crystal & symmetry & case & functional & bulk modulus [GPa] & expt. \\
\hline
B3N2P & I-4m2 & - & PET-OMAD-S (machine-learned potential) & 260 & - \\
BiAgBa & P6$_3$/mmc & - & PBEsol & 40 & - \\
ordered Sc$_{0.5}$Al$_{0.5}$N & P$\bar{4}$m2 & -1% biaxial strain in the (001) plane & PBEsol & 174 & - \\
Zn3CdS4 & P-43m & - & PBEsol & 75 & - \\
c-BN & - & at 5 GPa & PET-OMAD-S (machine-learned potential) & 384 & BN (cubic, F-43m) at ambient pressure: bulk modulus 369 GPa \\
BaGeF6 & R-3m & - & r2SCAN & 61 & - \\
NbTiSi & P3m1 & - & r2SCAN & 127 & - \\
cubic BP & - & -1.2% uniaxial strain along [111] & PBEsol & 176 & unstrained BP (cubic, F-43m): bulk modulus 165 GPa \\
LuBS3 & R-3c & - & PET-OMAD-S (machine-learned potential) & 63 & - \\
rock-salt LaS & Fm$\bar{3}$m & - & PBE & 83 & bulk modulus 89 GPa \\
MgO & Fm$\bar{3}$m & at 4.5 GPa & PBE & 171 & MgO (NaCl-type cubic, Fm-3m) at ambient pressure: bulk modulus 160 GPa (powder, 300 K, synchrotron XRD in diamond-anvil cell) \\
MgCd$_2$S$_3$ & Imm2 & - & PET-OMAD-S (machine-learned potential) & 58 & - \\